Simulation summary

When WMo5N3 in P3m1 (+1% biaxial strain in the (0001) plane) is calculated with r2SCAN+SOC, the volume is 12.1 Å³ per atom.
When ordered SnS0.25Se0.25Te0.5 in Cmmm (at 1 gigapascals) is calculated with r²SCAN, the volume is 28.8 Å³ per atom.
We ran r2SCAN+rVV10 on In2PbF4 in I4/mmm and found that its volume is 18.4 Å³ per atom.
We ran rVV10 on molybdenum(VI) fluoride (MoF6) in R-3 and found that its volume is 14.0 Å³ per atom. When MoF6 (Pnma) is measured, the volume is 14.84 Å³/atom (diffraction).